Simulation summary

Calculations on copper (Cu) with DFT-LDA yield an average DOS within approximately ±0.2 eV of the Fermi level of 0.297 states/eV per atom and an average electron speed at the Fermi level of 10.95 10⁵ m/s.
Calculations on InBN₂ in P3m1 with r2SCAN+rVV10 (remark: doubtful: the gap is so narrow that the bands may be crossed or inverted) yield a calculated Eg^dir of 0.122 eV.
With DFT (PBEsol), we obtain for Ti₂TaW₃ in P3m1 (+1.6% isotropic strain within the (0001) plane) an average DOS within approximately ±0.2 eV of the Fermi level of 1.087 states/eV per atom, a ΔE vs. the undeformed cell of 8.374 meV atom⁻¹ and a mean biaxial stress (tension positive) of 5.475 GPa.
With DFT (PBEsol), we obtain for Cd₂HgS₂Te in P3m1 a calculated band gap of 0.00 eV.
Calculations on LuPb2NbO6 in P4/mmm with DFT (r2SCAN) (remark: doubtful) yield an orientationally averaged effective hole mass (harmonic average) of 0.866 m₀.
With EAM (force field), we obtain for Fe2Co2PdNi3 in Pmm2 (+3% biaxial strain in the (001) plane) a ΔE vs. the undeformed cell of 5.799 meV atom⁻¹ and a mean biaxial stress (tension positive) of 1.948 GPa.
In the lab, unstrained MnCoP (Pnma) shows a saturation moment per atom of 1.01 μB (powder, magnetization). Calculations on MnCoP in Pnma (-1.5% isotropic strain within the (100) plane) with DFT (PBEsol) yield a magnetic moment per atom of 0.96 μB/atom.
With PET-OMAD-S (machine-learned potential), we obtain for ScNbVMo in Pm a B0 of 135 GPa.
Calculations on GeMg₂Se₃ in P-3m1 with DFT (PBE) (remark: without LO-TO splitting) yield a maximum zone-center phonon frequency (no LO-TO splitting) of 299 cm-1.
In experiments on YNbO4 (C2/c), the volume is 12.22 Å³/atom (diffraction). Calculations on yttrium orthoniobate (YNbO₄) in P2/c (initial space group Pc) with MACE-MPA-0 (machine-learned potential) yield an atomic volume of 12.7 Å³ per atom.
With WC, we obtain for a 2D slab of zirconium(IV) telluride (ZrTe₂) (same cell size and shape as TiTe₂) an average DOS within approximately ±0.2 eV of the Fermi level of 0.486 states/eV per atom.
With AM05, we obtain for RuCoAl₂ in P4/mmm an average DOS within approximately ±0.2 eV of the Fermi level of 0.598 states/eV per atom and an average electron speed at the Fermi level of 3.700 10⁵ m/s.